Computed values

We ran r²SCAN on tetragonal C4N4NiZn (P42/mcm, #132) (at 9 GPa) and found that its mean atomic volume is 13.6 Å^3/atom.
We ran PET-OMat-S (machine-learned potential) on InTi3Bi5 (P6/mmm) and found that its elastic stiffness c11 is 85.50 GPa, its elastic stiffness c12 is 41.50 GPa, its elastic stiffness c13 is 18.52 GPa, its elastic stiffness c33 is 77.53 GPa and its elastic stiffness c44 is -3.96 GPa.
When cubic AgPdSn (F-43m, #216) is calculated with r²SCAN, the elastic stiffness c44 is 7.01 GPa, the Poisson's ratio (Voigt–Reuss–Hill average) is 0.464, the speed of sound (longitudinal, polycrystalline) is 3.508 km/s, the v_t (polycrystal) is 0.915 km/s and the elastic Debye temperature θ_D is 113.3 K.
We ran N12 on tetragonal CuDy2O4 (I4/mmm, #139) and found that its average DOS within approximately ±0.2 eV of the Fermi level is 0.574 states/eV per atom, its spin polarisation in the vicinity of the Fermi level is -84.68 % and its highest spin magnetic moment among all atomic sites is 4.773 μB.
We ran MACE-MPA-0 (machine-learned potential) on trigonal BaBr6LaNa (P3, #143) and found that its elastic stiffness c44 is 16.90 GPa, its Poisson's ratio (Voigt–Reuss–Hill average) is 0.303, its speed of sound (longitudinal, polycrystalline) is 3.125 km/s, its v_t (polycrystal) is 1.662 km/s and its elastic Debye temperature θ_D is 175.4 K.
We ran TASK on tetragonal Bi2CuKO2Se2 (P-4m2, #115) (on the lattice of AgCuBi2O2Se2) and found that its m_h* (harmonic average over directions) is 0.761 m_0.
When monoclinic C4H10 (P21/c, #14) (-2.4% biaxial strain in the (001) plane) is calculated with SCAN0, the computed VBM–CBM gap is 9.51 eV.
When monoclinic C7H3IN4 (P21, #4) (at 1.5 GPa) is calculated with LDA (remark: doubtful), the m_h* (harmonic average over directions) is 1.721 m_0.
We ran PBEsol on NaLiMgZrSe4 (P2/m) (-1% uniaxial strain along [100]) and found that its electron effective mass is 0.39 m_0.
We ran r²SCAN on ZrVSb (I4/mmm) and found that its bulk modulus B is 133 GPa.
When Ag2Se (P212121) is measured, the band gap is 0.07 eV (approximate). When cubic Ag2Se (Pn-3m, #224) is calculated with HSE06, the computed min. direct gap is 2.419 eV.
We ran vdW-DF-C09 on monoclinic CoFeNiPt (P2/m, #10) and found that its average DOS within approximately ±0.2 eV of the Fermi level is 0.881 states/eV per atom, its mean Fermi velocity ⟨v_F⟩ is 3.285 10⁵ m/s, its spin polarisation in the vicinity of the Fermi level is -55.06 % and its highest spin magnetic moment among all atomic sites is 2.820 μB.
We ran PBEsol on orthorhombic AlCe (Cmcm, #63) (remark: doubtful) and found that its average DOS within approximately ±0.2 eV of the Fermi level is 2.390 states/eV per atom.
When trigonal HgMgS2 (P3m1, #156) is calculated with PBEsol+D3(BJ), the m_h* (harmonic average over directions) is 0.333 m_0.
When tetragonal AlCoGa (P42/mmc, #131) (+1% uniaxial strain along [001]) is calculated with PBEsol, the computed VBM–CBM gap is 0.00 eV.
We ran r²SCAN on hexagonal Fe2LaSi (P63/mmc, #194) and found that its enthalpy of formation is -0.22 eV atom⁻¹.
When α-O (-1% uniaxial strain along [010]) is calculated with HSE06+D3 (remark: doubtful: two programs disagree under rVV10), the mean atomic volume is 18.8 Å^3/atom.
We ran AM05 on triclinic GaLi2Se2Te2Tl (P1, #1) and found that its computed VBM–CBM gap is 0.00 eV.
In experiments on HfCuSiAs (P4/nmm), a = 3.634, c = 9.601 Å. When HfCuSiAs (P4/nmm) is calculated with r²SCAN, the a-axis length is 3.619 Å, the c-axis lattice parameter is 9.672 Å, the calculated density is 9.045 g/cm^3, the ⟨d_NN⟩ is 2.579 Å, the minimum first-shell distance around Cu is 2.508 Å and the maximum distance from Cu to its first-shell neighbors is 2.559 Å.
When D022 TaPd3 (I4/mmm) (+1.6% uniaxial strain along [100]) is calculated with r²SCAN, the average DOS within approximately ±0.2 eV of the Fermi level is 0.346 states/eV per atom, the mean Fermi velocity ⟨v_F⟩ is 5.492 10⁵ m/s, the strain energy per atom is 1.883 meV/atom and the stress along the uniaxial loading direction (positive for tension) is 2.468 GPa.
When monoclinic PPdPt2Te (P21/m, #11) is calculated with r²SCAN, the mean atomic volume is 18.4 Å^3/atom.
When orthorhombic Cu3IrTa4 (Pmmm, #47) is calculated with SevenNet-0 (machine-learned potential), the mean atomic volume is 15.3 Å^3/atom.
When monoclinic In2O7Si2 (C2/m, #12) (-4.5% biaxial strain in the (010) plane, other dimensions held) is calculated with AK13, the electron effective mass is 0.49 m_0.
When hexagonal Be2Hf (P6/mmm, #191) (+0.75% uniaxial strain along [11-20]) is calculated with PET-MAD-S 1.6 (machine-learned potential) (remark: without LO-TO splitting), the highest phonon wavenumber at q = 0 (without LO–TO splitting) is 584 cm⁻¹.
When MgC2 (P42/mnm) (-0.8% biaxial strain in the (001) plane) is calculated with PET-OMAD-S (machine-learned potential), the mean atomic volume is 12.5 Å^3/atom.
We ran WC on trigonal IO6SrTl (P312, #149) and found that its computed VBM–CBM gap is 1.78 eV.
When triclinic C23H6F10O2S2 (P-1, #2) (at 1 GPa) is calculated with HSE06+D3(BJ), the computed VBM–CBM gap is 1.86 eV.
We ran r²SCAN on Ca2MgPd4Ga3 (P-4m2) and found that its mean atomic volume is 19.0 Å^3/atom.
When AlNi7 (P2/m) is calculated with PBEsol, the mean atomic volume is 10.7 Å^3/atom.
When tetragonal Hf2NbO6 (P42/mnm, #136) is calculated with r²SCAN, the average DOS within approximately ±0.4 eV of the Fermi level is 0.522 states/eV per atom.
We ran LDA on tetragonal RuTa (P4/mmm, #123) (-1% biaxial strain in the (100) plane) and found that its computed VBM–CBM gap is 0.00 eV.
We ran r²SCAN on Cu4ZnAl (C2/m) (remark: doubtful: it relaxed to a cell whose proportions differ from the given one's by over 8%) and found that its elastic Debye temperature θ_D is 338.3 K.